Calculated properties

Sc2CF2 in P-3m1 by PET-MAD-S 1.6+D3(BJ) (machine-learned potential) => shear modulus (Hill average) 58.26 GPa, Young's modulus (Hill average) 138.2 GPa, elastic constant C11 257.3 GPa, elastic constant C12 60.69 GPa, elastic constant C13 48.85 GPa, elastic constant C33 48.67 GPa
Ag2I6Te in R-3 by HSE06+D3 => shear modulus (Hill average) 5.34 GPa, Young's modulus (Hill average) 13.79 GPa, elastic constant C11 29.54 GPa, elastic constant C12 13.33 GPa, elastic constant C13 4.91 GPa, elastic constant C33 10.75 GPa
Mo2S2SeTe in Cm by MACE-MPA-0+D3(BJ) (machine-learned potential) => shear modulus (Hill average) 30.79 GPa, Young's modulus (Hill average) 77.60 GPa, Poisson's ratio (Hill average) 0.260
S2Sn in Fd-3m by LDA => shear modulus (Hill average) 28.76 GPa, Young's modulus (Hill average) 70.80 GPa, elastic constant C11 71.47 GPa, elastic constant C12 30.01 GPa, elastic constant C44 35.82 GPa, Poisson's ratio (Hill average) 0.231
AlC2MgV4 in P-6m2 by PET-OMat-S (machine-learned potential) => shear modulus (Hill average) 87.40 GPa, Young's modulus (Hill average) 214.2 GPa, elastic constant C11 262.4 GPa, elastic constant C12 65.72 GPa, elastic constant C13 70.42 GPa, elastic constant C33 231.9 GPa
LuScInF7 in Immm by SevenNet-0 (machine-learned potential) => shear modulus (Hill average) 31.24 GPa, Young's modulus (Hill average) 81.73 GPa, highest zone-centre vibration of the computed cell 531.0 cm⁻¹, energy of mixing from Sc2InF7 and Lu2InF7 in the Cmmm structure -0.559 meV/atom, Poisson's ratio (Hill average) 0.308, longitudinal speed of sound in a polycrystal 4.787 km/s
Al5Cu2Ni3 in Cmmm by PET-OMat-S (machine-learned potential) => shear modulus (Hill average) 53.38 GPa, Young's modulus (Hill average) 142.2 GPa, Poisson's ratio (Hill average) 0.332, longitudinal speed of sound in a polycrystal 6.030 km/s, transverse speed of sound in a polycrystal 3.024 km/s, elastic Debye temperature 435.6 K
KLaHf2O6 in C2/m by r2SCAN => shear modulus (Hill average) 36.52 GPa, Young's modulus (Hill average) 96.71 GPa, Poisson's ratio (Hill average) 0.324, longitudinal speed of sound in a polycrystal 5.006 km/s, transverse speed of sound in a polycrystal 2.553 km/s, elastic Debye temperature 320.9 K
Ba3Sr5S8 in Amm2 by MACE-MPA-0 (machine-learned potential) => shear modulus (Hill average) 23.38 GPa, Young's modulus (Hill average) 59.45 GPa, highest zone-centre vibration of the computed cell 260.1 cm⁻¹, energy of mixing from BaS and SrS in the P63/mmc structure 25.81 meV/atom, Poisson's ratio (Hill average) 0.272, longitudinal speed of sound in a polycrystal 4.418 km/s
PdGa4Al in I4/mcm by PET-OMat-S (machine-learned potential) => shear modulus (Hill average) 34.93 GPa, Young's modulus (Hill average) 91.02 GPa, elastic constant C11 134.8 GPa, elastic constant C12 28.38 GPa, elastic constant C13 51.93 GPa, elastic constant C33 169.5 GPa
Ca2ClH3 in P-3m1 by PET-OMat-S (machine-learned potential) => shear modulus (Hill average) 20.48 GPa, Young's modulus (Hill average) 53.06 GPa, Poisson's ratio (Hill average) 0.296, longitudinal speed of sound in a polycrystal 5.530 km/s, transverse speed of sound in a polycrystal 2.979 km/s, elastic Debye temperature 408.6 K
O6Pd2SeTe in Cm by rVV10 => shear modulus (Hill average) 18.32 GPa, Young's modulus (Hill average) 46.60 GPa, highest zone-centre vibration of the computed cell 712.3 cm⁻¹, Poisson's ratio (Hill average) 0.272
Ag2HgS2Se2Sn in C2 by PET-MAD-S 1.6 (machine-learned potential) => shear modulus (Hill average) 12.09 GPa, Young's modulus (Hill average) 33.38 GPa, Poisson's ratio (Hill average) 0.380
Zr3Rh2PdAl3 in P-62m by MACE-MPA-0 (machine-learned potential) => shear modulus (Hill average) 37.48 GPa, Young's modulus (Hill average) 103.6 GPa, elastic constant C11 202.7 GPa, elastic constant C12 105.0 GPa, elastic constant C13 140.1 GPa, elastic constant C33 147.4 GPa
BaO in F-43m by BEEF-vdW => shear modulus (Hill average) 9.80 GPa, Young's modulus (Hill average) 27.48 GPa, elastic constant C11 52.80 GPa, elastic constant C12 44.02 GPa, elastic constant C44 16.62 GPa, Poisson's ratio (Hill average) 0.402; vs expt.: BaO (Fm-3m): Poisson's ratio 0.297 (isotropic average of measured elastic constants); BaO (rock salt, Fm-3m): shear modulus 35.37 GPa (298 K, adiabatic, Hill average of single-crystal constants, ultrasonic pulse)
NbO7SbSr2 in Cm by SevenNet-l3i5 (machine-learned potential) => shear modulus (Hill average) 59.95 GPa, Young's modulus (Hill average) 152.5 GPa, highest zone-centre vibration of the computed cell 819.6 cm⁻¹, Poisson's ratio (Hill average) 0.272, longitudinal speed of sound in a polycrystal 6.060 km/s, transverse speed of sound in a polycrystal 3.391 km/s
RbLiCdSe2 in I-4m2 by PET-OMAD-S (machine-learned potential) => shear modulus (Hill average) 13.06 GPa, Young's modulus (Hill average) 33.15 GPa, elastic constant C11 55.82 GPa, elastic constant C12 9.62 GPa, elastic constant C13 12.72 GPa, elastic constant C33 36.42 GPa
H2SSeY2 in P-3m1 by PET-OMAD-S (machine-learned potential) => shear modulus (Hill average) 80.96 GPa, Young's modulus (Hill average) 185.3 GPa, elastic constant C11 202.6 GPa, elastic constant C12 41.78 GPa, elastic constant C13 22.31 GPa, elastic constant C33 205.1 GPa
GaSbSn2 in I-42d by MACE-MPA-0 (machine-learned potential) => shear modulus (Hill average) 11.39 GPa, Young's modulus (Hill average) 31.41 GPa, elastic constant C11 52.37 GPa, elastic constant C12 37.80 GPa, elastic constant C13 37.64 GPa, elastic constant C33 57.15 GPa
HfN3NbTi in P3m1 by MACE-MPA-0 (machine-learned potential) => shear modulus (Hill average) 124.7 GPa, Young's modulus (Hill average) 324.2 GPa, elastic constant C11 433.0 GPa, elastic constant C12 178.9 GPa, elastic constant C13 208.2 GPa, elastic constant C33 373.1 GPa
Cs2Bi2O5 in P1 by r2SCAN => shear modulus (Hill average) 12.56 GPa, Young's modulus (Hill average) 32.64 GPa, Poisson's ratio (Hill average) 0.299
Ba2HN in P-3m1 by PET-OMAD-S (machine-learned potential) => shear modulus (Hill average) 16.22 GPa, Young's modulus (Hill average) 40.94 GPa, elastic constant C11 59.53 GPa, elastic constant C12 33.03 GPa, elastic constant C13 11.64 GPa, elastic constant C33 39.93 GPa
Cd2Hg2S2SeTe in Amm2 by PET-OMat-S (machine-learned potential) => shear modulus (Hill average) 13.86 GPa, Young's modulus (Hill average) 37.57 GPa, highest zone-centre vibration of the computed cell 225.7 cm⁻¹, energy of mixing from Cd4S2SeTe and Hg4S2SeTe in the Amm2 structure 3.401 meV/atom, Poisson's ratio (Hill average) 0.356, longitudinal speed of sound in a polycrystal 3.154 km/s
AgGa2NaSe4 in I-4 by LDA => shear modulus (Hill average) 10.64 GPa, Young's modulus (Hill average) 29.86 GPa, highest zone-centre vibration of the computed cell 261.0 cm⁻¹, Poisson's ratio (Hill average) 0.404, longitudinal speed of sound in a polycrystal 3.656 km/s, transverse speed of sound in a polycrystal 1.470 km/s
Rb2KCoH6 in Fm-3m by PET-OMat-S+D3(BJ) (machine-learned potential) => shear modulus (Hill average) 17.41 GPa, Young's modulus (Hill average) 43.36 GPa, elastic constant C11 49.97 GPa, elastic constant C12 17.55 GPa, elastic constant C44 18.27 GPa, Poisson's ratio (Hill average) 0.245
O8PbSrZr3 in Cm by HSE06 => shear modulus (Hill average) 43.05 GPa, Young's modulus (Hill average) 112.9 GPa, energy of mixing from Sr2Zr3O8 and Pb2Zr3O8 in the C2/m structure 1.725 meV/atom, Poisson's ratio (Hill average) 0.312, longitudinal speed of sound in a polycrystal 5.254 km/s, transverse speed of sound in a polycrystal 2.748 km/s
CaPb2S2SnTe2 in P2/m by PBEsol => shear modulus (Hill average) 27.23 GPa, Young's modulus (Hill average) 69.23 GPa, highest zone-centre vibration of the computed cell 222.8 cm⁻¹, Poisson's ratio (Hill average) 0.271, longitudinal speed of sound in a polycrystal 3.671 km/s, transverse speed of sound in a polycrystal 2.058 km/s
CoFe5Pd4 in Pmmm by EAM (force field) => shear modulus (Hill average) 49.92 GPa, Young's modulus (Hill average) 136.3 GPa, highest zone-centre vibration of the computed cell 250.1 cm⁻¹, Poisson's ratio (Hill average) 0.365, longitudinal speed of sound in a polycrystal 4.908 km/s, transverse speed of sound in a polycrystal 2.264 km/s
CSi8Sn in Cm by MACE-MPA-0 (machine-learned potential) => shear modulus (Hill average) 36.22 GPa, Young's modulus (Hill average) 92.68 GPa, Poisson's ratio (Hill average) 0.279, Vickers hardness (empirical estimate) 5.470 GPa, longitudinal speed of sound in a polycrystal 6.256 km/s, transverse speed of sound in a polycrystal 3.462 km/s
Al6As4GaInP4 in Imm2 by GFN1-xTB (tight binding) => shear modulus (Hill average) 29.76 GPa, Young's modulus (Hill average) 77.37 GPa, highest zone-centre vibration of the computed cell 388.4 cm⁻¹, energy of mixing from InAl3P2As2 and GaAl3P2As2 in the Amm2 structure -10.55 meV/atom, Poisson's ratio (Hill average) 0.300, Vickers hardness (empirical estimate) 4.494 GPa
BeCdSe2 in Pna21 by PET-OMat-S (machine-learned potential) => shear modulus (Hill average) 27.03 GPa, Young's modulus (Hill average) 70.09 GPa, Poisson's ratio (Hill average) 0.296, longitudinal speed of sound in a polycrystal 4.279 km/s, transverse speed of sound in a polycrystal 2.301 km/s, elastic Debye temperature 270.1 K
Fe4GaHf5 in P4/mmm by PET-OMat-S (machine-learned potential) => shear modulus (Hill average) 60.00 GPa, Young's modulus (Hill average) 158.3 GPa, elastic constant C11 242.6 GPa, elastic constant C12 83.66 GPa, elastic constant C13 113.4 GPa, elastic constant C33 208.1 GPa